Simulation summary

With r2SCAN+D4, we obtain for telluronevskite (Bi3TeSe2) a magnetic moment of 0.00 μB/atom.
With DFT-r2SCAN, we obtain for monoclinic Ca2Co3O7 (C2/m) (remark: the magnetic order is undecided) a magnetic moment of 0.00 μB/atom.
With PBE0, we obtain for KCaF3 (R3c) a magnetic moment of 0.00 μB/atom.
With DFT-HSE06, we obtain for monoclinic NaPbAsTe3 (Cm) a calculated band gap of 1.13 eV.
With DFT-r2SCAN, we obtain for tetragonal NaTl2Bi (P4/mmm) a formation energy of -0.16 eV/atom.
Calculations on Ba2H4P2O6(HPO3) (P1) with DFT-r2SCAN yield a density of 3.20 g/cm³ and a cohesive energy of 4.77 eV/atom.
With DFT-r2SCAN, we obtain for triclinic Cs3Na2Os2O11 (P1) a volume of 18.9 Å³/atom.
With DFT-r2SCAN, we obtain for BeAl2GeO6 (Pmn21) a calculated band gap of 5.40 eV.
With r2SCAN+rVV10 with independent particles and HSE06's gap, we obtain for monoclinic GaSiBr3 (P21/m) (gap: HSE06, wavelength: 589, thickness: 500) an electronic permittivity by independent particles of 4.43.
With DFT-PBE, we obtain for Y2SeS (R-3m) a density of 5.30 g/cm³, an energy above competing phases of -16 meV/atom, a cohesive energy of 5.43 eV/atom and a states at Fermi level of 0.36 per eV per atom.
Calculations on orthorhombic NaAgO (Cmme) with DFT-HSE06 yield a calculated least direct gap of 2.30 eV.
Calculations on orthorhombic RhNbO4 (Imma) with DFT-HSE06 yield a calculated band gap of 1.88 eV.
With r2SCAN+rVV10, we obtain for hexagonal CoNiSn (P63/mmc) a volume of 13.6 Å³/atom. Experimentally, it has a volume of 12.76 Å³/atom (diffraction).
With DFT-HSE06, we obtain for orthorhombic Sr2Lu6O11 (Fdd2) a volume of 13.9 Å³/atom.
With r2SCAN+U, we obtain for orthorhombic Mn3FeO8 (Cmmm) a formation energy of -1.67 eV/atom.
Calculations on tetragonal SrAgF4 (I4/mcm) with DFT-r2SCAN yield a mass that the first step gives off as F2 of 4.7 %.
With DFT-r2SCAN, we obtain for cubic sodium orthostannate (Na4SnO4) (P-43m) a magnetic moment of 0.00 μB/atom.
Calculations on tetragonal iron monoxide (FeO) (P42/mmc) with DFT-HSE06 yield a largest atomic moment of 3.41 μB, a magnetisation of 0.00 T and a lead of parallel spins over the best other order of -80 meV per magnetic atom. In the lab, FeO (Fm-3m) shows an ordered moment of 4.03 μB (for Fe, for the composition Fe₀.₉₉O, at 8 K, by neutron diffraction, on a powder).
Calculations on orthorhombic YbLuBeSi2 (Cmmm) with DFT-r2SCAN yield a density of 7.50 g/cm³, a cohesive energy of 4.38 eV/atom and a states at Fermi level of 0.739 per eV per atom.
Calculations on orthorhombic niobium(III) bromide (NbBr3) (Pmmn) with r2SCAN+D4 yield a formation energy of -1.06 eV/atom.
Calculations on orthorhombic NbNiB (Cmcm) (compare: mixture) with DFT (LDA) yield a volume in LDA of 10.69 Å³ per atom and a formation energy in LDA of -0.620 eV per atom. Measurements on it find a volume of 11.41 Å³/atom (diffraction).
With r2SCAN+U, we obtain for tetragonal CoSnAs2O6 (I-42d) a calculated band gap of 3.46 eV.
With DFT-r2SCAN, we obtain for D022 vanadium trialuminide (I4/mmm) a bulk modulus of 132 GPa.
Calculations on cubic TiNb3Ru4 (Im-3m) with DFT-PBE yield a density of 9.68 g/cm³, a cohesive energy of 6.97 eV/atom and a states at Fermi level of 1.46 per eV per atom.
With DFT-HSE06, we obtain for tetragonal BaAu2F8 (I422) a calculated least direct gap of 4.58 eV.
With r2SCAN+rVV10, we obtain for BaBe2P2 (P-3m1) a calculated band gap of 0.24 eV.
With DFT-r2SCAN, we obtain for rhombohedral thallium monosulfide (TlS) (R-3m) a magnetic moment of 0.00 μB/atom.
With r2SCAN0, we obtain for trigonal magnesium silicofluoride (MgSiF6) (P312) a calculated band gap of 11.78 eV.
Calculations on monoclinic copper germanium selenide (Cu2GeSe3) (Cm) with DFT-r2SCAN yield a formation energy of -0.22 eV/atom. Measurements on Cu2GeSe3 (Cc) find a formation enthalpy of -173.9 kJ/mol (powder, 298 K, EMF with a solid Cu+ electrolyte).
With r2SCAN+U, we obtain for triclinic Fe3TiO6 (P-1) a calculated least direct gap of 1.39 eV.
With r2SCAN+D4, we obtain for orthorhombic PH2F3 (Cmc21) a magnetic moment of 0.00 μB/atom.
Calculations on tetragonal KMgP (P4/nmm) with DFT-HSE06 yield a calculated band gap of 2.52 eV.